Benchmark for NaAlF4 (Cmcm)

Volume
- calculated, r²SCAN: 11.81 Å³/atom
- calculated, HSE06: 12.01 Å³/atom
- calculated, r²SCAN0: 11.59 Å³/atom
- calculated, r²SCAN+rVV10: 11.66 Å³/atom
- calculated, PET-MAD-S 1.6 (machine-learned potential): 11.81 Å³/atom
- calculated, AFQMC on the volume (with the RPA's size correction and r²SCAN+rVV10's curve): 11.94 Å³/atom
- calculated, PBEsol: 11.99 Å³/atom
- calculated, PBE: 12.46 Å³/atom
- calculated, PBE0: 12.01 Å³/atom
- lab: 11.86 Å³/atom (293 K, diffraction)
- lab: 11.84 Å³/atom (diffraction)